Computed values

Crystal & Space group & System & Method & Remark & Result & measured \\
\hline
La2Pd3InSi4 & #115 & point defect V(Si)^0 (site 3 of 3), 30-atom cell & r²SCAN & - & DOS within ~0.4 eV of E_F 0.370 states/eV per atom & - \\
stannite-type Cu2HgSiTe4 & - & point defect Ta(Hg), 1 in 5 & r2SCANh & doubtful: a missing or small moment may come from starting with too little spin, or none & net spin magnetization integrated over the cell 1 μB; maximum site-projected spin moment 1.015 μB & - \\
NiPo & P63/mmc & (10-10) surface, 14.4 Å film & r²SCAN & - & work function Φ 4.40 eV & - \\
chalcopyrite-type zinc germanium diphosphide & - & - & optB88-vdW & - & calculated width of the largest electronic gap close to E_F 1.285 eV; calculated electronic gap between occupied and empty levels 1.285 eV & band gap = 2.0 eV (single crystal, absorption edge and electroreflectance) \\
dititanium trisulfide & #163 & point defect S(i)^0, 40-atom cell, Ti-rich & PET-OMat-S (machine-learned potential) & - & defect formation energy 4.40 eV & - \\
BiSb5Te9 & P3m1 & neutral Te vacancy (site 9 of 9), 45-atom cell, from the pure elements & LDA & doubtful: it includes the strain energy of another functional's geometry & defect formation energy 1.94 eV & - \\
Rh2Ni3 & - & (001) film, about 13 Å thick ({110} on the underlying cubic axes), with Co for the outermost Ni & PBEsol & - & DOS within ~0.2 eV of E_F 1.375 states/eV per atom; spin polarisation in the vicinity of the Fermi level -22.14 %; maximum site-projected spin moment 1.875 μB & - \\
La8AgSn2 & #12 & - & r²SCAN & - & lattice parameter a 20.27 Å; unit-cell parameter b 5.369 Å; c-axis length 7.045 Å; crystallographic density D_x 6.595 g/cm3; mean distance to the closest neighbouring atom 3.241 Å; lattice parameter β (conventional cell) 106.9 degrees & - \\